Computed values

crystal & space group & case & method & mean atomic volume [Å³/atom] & observed \\
\hline
Mg$_2$Hg$_2$RhNi & C2, no. 5 & - & OFR2 & 19.1 & - \\
TiTe & P-6m2, no. 187 & - & r²SCAN & 21.2 & TiTe (P63/mmc): volume 20.34 Å³/atom (diffraction) \\
BaSrPd2Ga2 & P-3m1 & - & SCAN+rVV10 & 25.3 & - \\
Li$_2$NaInCl$_6$ & R3, no. 146 & - & optB88-vdW & 22.2 & - \\
BiSeCl & Cmc2$_1$, no. 36 & - & LDA & 27.7 & - \\
BAl3Sb4 & R3m & at 0.5 GPa & MACE-MPA-0 (machine-learned potential) & 26.9 & - \\
Ir$_2$SbAsSe$_2$ & P2$_1$, no. 4 & - & r²SCAN & 19.0 & - \\
VFeCoGe & F-43m & - & SevenNet-l3i5 (machine-learned potential) & 11.9 & - \\
NbMoRuPt & Pmmm, no. 47 & - & OFR2 & 15.1 & - \\
YScIn2N4 & Pmm2 & -3% uniaxial strain along [001] & GGA-PBEsol & 12.5 & - \\
ordered InAs$_{0.5}$P$_{0.5}$ & P4/mmm, no. 123 & - & HSE & 21.8 & - \\
Mg6ZnAl & Pm-3 & - & HSE & 20.8 & - \\